- cubic perovskite NaSbO<sub>3</sub>: MACE-MPA-0 (machine-learned potential) (remark: without LO-TO splitting) maximum zone-center phonon frequency (no LO-TO splitting) 716 1/cm
- cubic Ni<sub>2</sub>CoSn intermetallic (space group F-43m, cubic): WC (remark: not the ground state; without LO-TO splitting) maximum zone-center phonon frequency (no LO-TO splitting) 257 1/cm
- monoclinic Si<sub>2</sub>GeO<sub>6</sub> (space group C2, monoclinic): rigid-ion Morse (force field) (remark: without LO-TO splitting) maximum zone-center phonon frequency (no LO-TO splitting) 1049 1/cm
- tetragonal GeSc<sub>2</sub>Te<sub>4</sub> (space group I-4m2, tetragonal): PET-MAD-S 1.6 (machine-learned potential) (remark: without LO-TO splitting) maximum zone-center phonon frequency (no LO-TO splitting) 219 1/cm
- fluorite-type Al2Cu (space group Fm-3m), at 5 GPa: PET-OMat-S (machine-learned potential) (remark: without LO-TO splitting) maximum zone-center phonon frequency (no LO-TO splitting) 300 1/cm
- hexagonal barium rhenium oxide (BaReO<sub>3</sub>) (space group P6<sub>3</sub>/mmc, hexagonal): SevenNet-l3i5 (machine-learned potential) (remark: doubtful: it relaxed to a cell whose proportions differ from the given one's by over 8%; without LO-TO splitting) maximum zone-center phonon frequency (no LO-TO splitting) 678 1/cm
- orthorhombic magnesium zirconium oxide (Mg<sub>3</sub>Zr<sub>2</sub>O<sub>7</sub>) (space group Cmc2<sub>1</sub>, orthorhombic): rigid-ion Morse (force field) (remark: without LO-TO splitting) maximum zone-center phonon frequency (no LO-TO splitting) 867 1/cm
- orthorhombic ordered Ge<sub>0.25</sub>Si<sub>0.75</sub>O<sub>2</sub> (space group Immm, orthorhombic), +3% biaxial strain parallel to (010): rigid-ion Morse (force field) (remark: without LO-TO splitting) maximum zone-center phonon frequency (no LO-TO splitting) 989 1/cm
- Sc2SeTe2 (space group R-3m): LDA (remark: without LO-TO splitting) maximum zone-center phonon frequency (no LO-TO splitting) 250 1/cm
- Sc8AlBN10 (space group R-3m): PET-OMAD-S (machine-learned potential) (remark: without LO-TO splitting) maximum zone-center phonon frequency (no LO-TO splitting) 687 1/cm
- tetragonal GeBiSbSe<sub>4</sub> (space group I-4m2, tetragonal): SevenNet-0 (machine-learned potential) (remark: without LO-TO splitting) maximum zone-center phonon frequency (no LO-TO splitting) 138 1/cm
- Cs4HfGeCl12 (space group R-3m): GGA-PBE (remark: without LO-TO splitting) maximum zone-center phonon frequency (no LO-TO splitting) 315 1/cm
- orthorhombic In<sub>3</sub>PAs<sub>2</sub> (space group Pmm2, orthorhombic), -1% biaxial strain parallel to (001): GFN1-xTB (tight binding) (remark: without LO-TO splitting) maximum zone-center phonon frequency (no LO-TO splitting) 339 1/cm
- tetragonal LaMnGa<sub>2</sub> intermetallic (space group P4/mmm, tetragonal): MACE-MPA-0 (machine-learned potential) (remark: without LO-TO splitting) maximum zone-center phonon frequency (no LO-TO splitting) 168 1/cm
- tetragonal ordered CdS<sub>0.5</sub>Se<sub>0.5</sub> (space group P4/mmm, tetragonal), ε_[001] = +0.8%, uniaxial: PBEsol+D3 (remark: without LO-TO splitting) maximum zone-center phonon frequency (no LO-TO splitting) 216 1/cm
- 4H-SiC: PET-OMat-S (machine-learned potential) (remark: without LO-TO splitting) maximum zone-center phonon frequency (no LO-TO splitting) 902 1/cm [observed: SiC (3-layer polytype, F-43m): highest zone-centre phonon 795 cm⁻¹ (Raman)]